According to HSE06, Cd3AsI2Br [Pm] has a theoretical bandgap of 1.86 eV.
At the r²SCAN level, monoclinic Ru4Nb5Ta [C2/m] shows a nearest-neighbour Nb–Ru distance of 2.72 Å, a NN Nb–Nb separation of 2.73 Å and a nearest-neighbour Ta–Ru distance of 2.74 Å.
At the r²SCAN level, SrAuSn [Pnma] shows a Re ε_r at 633 nm wavelength of 7.8 and an imaginary permittivity ε″ at 633 nm of 18.
According to r²SCAN, monoclinic GaCu3Ca3 [C2/m] has a N(E_F) of 0.59 per eV per atom.
According to r²SCAN, orthorhombic Al5La4Br2 [Cmmm] has a product of resistivity and electron mean free path along the least favourable axis of 69.0 ×10⁻¹⁶ Ω m².
At the r²SCAN level, the 121Sb nuclear gamma resonance (NGR) spectrum of monoclinic CeNa3Sb2S6 [C2/m] shows a Sb Mössbauer isomer shift with respect to InSb of -9.09 mm/s, an antimony nuclear quadrupole coupling e²Qq of 0.15 mm/s, an electric field gradient (EFG) V_zz at antimony nuclei of -0.35 ×10²¹ V/m² and a Sb-site field-gradient asymmetry parameter of 0.34.
According to r²SCAN, orthorhombic Cu5Mg3 [Cmmm] has a number of electrons in occupied 3d states per Cu atom of 9.8 and an occupied Cu 3d band centre relative to E_F of -3.15 eV.
At the r2SCAN+rVV10 level, hexagonal V3KSb5 [P6/mmm] shows a CIELAB lightness L* of 70, a redness (a*) of 2, a colour coordinate b* of 1 and a C*_ab of 2.
At the r²SCAN level, monoclinic AgCu3 [C2/c] shows a 450 nm reflectance of 56 %, a 550 nm reflectance of 67 %, a 633 nm reflectance of 76 % and a 650 nm reflectance of 79 %.
According to r²SCAN, orthorhombic Zn9Au2Sc3 [Immm] has a Re ε_r at 633 nm wavelength of -10 and an imaginary permittivity ε″ at 633 nm of 13.
At the HSE06 level, monoclinic SnGaAg [Cm] shows a theoretical bandgap of 0.00 eV.
At the r²SCAN level, monoclinic TaZr2ScC4 [P2/m] shows a formation energy from the elements of -0.89 eV atom⁻¹.
At the r²SCAN level, hexagonal KCdCO3F [P-6c2] shows an electric field gradient (EFG) V_zz at fluorine nuclei of 7.99 ×10²¹ V/m² and a F-site field-gradient asymmetry parameter of 0.00.
According to r²SCAN, tetragonal Ga2V4N [I4_1/amd] has a nearest-neighbour V–N distance of 1.98 Å and a nearest-neighbour V–Ga distance of 2.65 Å.
At the r²SCAN level, orthorhombic GaCu4Ca [Cmmm] shows a shear elastic modulus of 44.4 GPa, an E of 116 GPa, a Poisson's ratio ν of 0.31, a density ρ of 6.60 g/cm^3, a B of 98.5 GPa and a Ranganathan–Ostoja-Starzewski anisotropy index of 0.11.
According to r2SCAN+U, orthorhombic Rb2VO8P2 [Pnma] has an atomic volume of 16.5 Å3/atom. When Rb2VO8P2 (P212121) is measured, the volume is 16.04 Å³/atom (diffraction).
At the r²SCAN level, TaNb2MoCo2 [Fmm2] shows an average QTAIM atomic volume of Ta of 15.5 Å3, an average QTAIM atomic volume of Nb of 14.9 Å3, an average QTAIM atomic volume of Mo of 17.1 Å3 and an average QTAIM atomic volume of Co of 13.6 Å3.
At the HSE06 level, Fr2NaSbF6 [Fm-3m] shows a theoretical bandgap of 5.46 eV.
According to r2SCAN+rVV10, monoclinic SnBF4I [C2/m] has a ⟨q_Bader⟩(Sn) of 1.33 e, a ⟨q_Bader⟩(B) of 2.52 e, a ⟨q_Bader⟩(I) of -0.37 e and a ⟨q_Bader⟩(F) of -0.87 e.
At the r²SCAN level, tetragonal Ca4Sr11 [P4_2/mnm] shows a NN Sr–Sr separation of 3.84 Å, a NN Ca–Ca separation of 3.85 Å and a nearest-neighbour Sr–Ca distance of 3.97 Å.
At the r²SCAN level, Sc4AgAl3 [P4/mmm] shows an intraband plasma frequency of 3.07 eV, a Fermi velocity v_F (rms) of 3.05 ×10⁵ m/s, a ρλ of 19.0 ×10⁻¹⁶ Ω m², a minimum plasma frequency of 2.60 eV, a largest principal value of ω_p of 3.29 eV and a product of resistivity and electron mean free path along the most favourable axis of 16.1 ×10⁻¹⁶ Ω m².
According to r²SCAN, Nb3Te [Pm-3n] has a number of electrons in occupied 4d states per Nb atom of 4.5, an occupied Nb 4d band centre relative to E_F of -2.35 eV, a number of electrons in occupied 5s states per Te atom of 1.5, an occupied Te 5s band centre relative to E_F of -13.68 eV, a number of electrons in occupied 5p states per Te atom of 3.8 and an occupied Te 5p band centre relative to E_F of -5.92 eV.
At the r²SCAN level, tetragonal AlCaSi [I4_1md] shows a λ_dip (reflectance) of 480 nm and a reflectance R(λ_dip) of 37 %.
At the r²SCAN level, tetragonal RhTcNaP2 [I-4m2] shows a formation energy from the elements of -0.73 eV atom⁻¹.
According to r2SCAN shifted to the HSE06 gap, KPuO3Cl [P21/m] has a real part of the refractive index for E ∥ a at 589 nm of 1.96, a n (λ = 589 nm, E nearly ⊥ ab) of 1.98 and an index of refraction at 589 nm for light polarized almost perpendicular to the ac-plane of 2.14.
At the r2SCAN+rVV10 level, monoclinic C8H12NO5PS2 [P2_1/m] shows an average QTAIM atomic volume of C of 10.1 Å3, an average QTAIM atomic volume of H of 5.8 Å3, an average QTAIM atomic volume of P of 4.5 Å3, an average QTAIM atomic volume of O of 15.5 Å3, an average QTAIM atomic volume of N of 17.3 Å3 and an average QTAIM atomic volume of S of 20.5 Å3.
According to r²SCAN, Sr2Ti2As2OF2 [I4/mmm] has a number of electrons in occupied 2p states per O atom of 4.9, an O 2p-band center vs. VBM (occupied states) of -6.17 eV, a number of electrons in occupied 2p states per F atom of 5.8 and a F 2p-band center vs. VBM (occupied states) of -6.15 eV.
According to r2SCAN+U, ScPuO3 [Pnma] has an E_above_hull of 0.0 meV per atom and a density ρ of 8.65 g/cm^3.
At the r²SCAN level, tetragonal Ga4Na [I4/mmm] shows a N(E_F) of 0.18 per eV per atom.
At the r²SCAN level, orthorhombic ZrO2 [Pnma] shows a shear elastic modulus of 87.1 GPa, an E of 223 GPa, a Poisson's ratio ν of 0.28, a density ρ of 5.71 g/cm^3, a B of 168 GPa and a Ranganathan–Ostoja-Starzewski anisotropy index of 0.53. Experiment gives it a bulk modulus of 332 GPa (cotunnite). Experiment gives ZrO2 (baddeleyite, P21/c) a shear modulus of 97 GPa. Experiment gives ZrO2 (monoclinic, P21/c) a Poisson's ratio of 0.3 (ceramic). Experiment gives ZrO2 (phase not stated) a Young's modulus of 210 GPa (ceramic, sintered) and a density of 6.1 g/cm³ (structural zirconia ceramic).
According to r2SCAN+rVV10, Rb2N2Cl [C2/m] has a theoretical minimum vertical gap between the valence and conduction bands of 0.54 eV.
According to r2SCAN+rVV10, tetragonal Sn5Se4S [I4/mmm] has an atomic volume of 26.3 Å3/atom.